DFT results

1. Sn2GeSi9 (space group P3m1): GGA-PBEsol V/N 22.3 A^3/atom
2. TiPtCu (space group P-6m2): r²SCAN V/N 14.4 A^3/atom
3. TiTaNi2Al4 (space group Pmm2), -1% [001] uniaxial strain: HSE03+SOC V/N 14.3 A^3/atom
4. KTaF6 (space group Fm-3m): r²SCAN V/N 23.6 A^3/atom
5. MoHfTaC3 (space group Imm2): HSE06 V/N 11.1 A^3/atom
6. In3N2P (space group P3m1), +1% [11-20] uniaxial strain: SevenNet-0 (machine-learned potential) V/N 19.2 A^3/atom
7. In4GaN5 (space group R-3m): r²SCAN V/N 12.0 A^3/atom
8. FePt2Ni (space group P4/mmm): EAM (force field) V/N 12.7 A^3/atom
9. MgSc2Se4 (space group R-3m): vdW-DF3-opt2 V/N 27.3 A^3/atom
10. Al6N3PAs2 (space group P31m): PET-OMAD-S (machine-learned potential) V/N 15.6 A^3/atom
11. Sc2SnSe2S2 (space group Cm): r²SCAN V/N 25.0 A^3/atom
12. Na2CdPbS2Se2 (space group Fmm2): AM05 V/N 29.6 A^3/atom
13. CdI2-type NiO2, -0.8% [1-100] uniaxial strain: HSE06+D3 V/N 10.1 A^3/atom
14. alpha-SnS, +1.5% isotropic strain within the (001) plane: SCAN+rVV10 V/N 24.8 A^3/atom [measured: unstrained SnS (Pnma): volume = 24.19 Å³/atom (diffraction)]
15. Ag2P (space group Fm-3m): r²SCAN-L V/N 18.9 A^3/atom
16. SrSn4Se5 (space group Immm): PET-MAD-S 1.6 (machine-learned potential) V/N 28.2 A^3/atom
17. LiCaAs (space group P4/nmm): GGA-PBEsol V/N 27.4 A^3/atom
18. Mg3Ca (space group Fm-3m): MS-B86bl V/N 27.1 A^3/atom
19. Pd3Al (space group I4/mcm): r²SCAN+SOC V/N 14.6 A^3/atom
20. GdSiO (space group C2/m): SevenNet-l3i5 (machine-learned potential) V/N 17.4 A^3/atom
21. KCaAs (space group P4/nmm): PET-MAD-S 1.6 (machine-learned potential) V/N 33.3 A^3/atom
22. MoWO6 (space group P-1): HISS V/N 13.5 A^3/atom
23. CoPdCu (space group Imm2): LDA V/N 11.9 A^3/atom
24. 10H-ZnS, -0.8% isotropic strain within the (0001) plane: r²SCAN V/N 19.4 A^3/atom [measured: unstrained ZnS (10-layer polytype, P63mc): volume = 19.76 Å³/atom (diffraction)]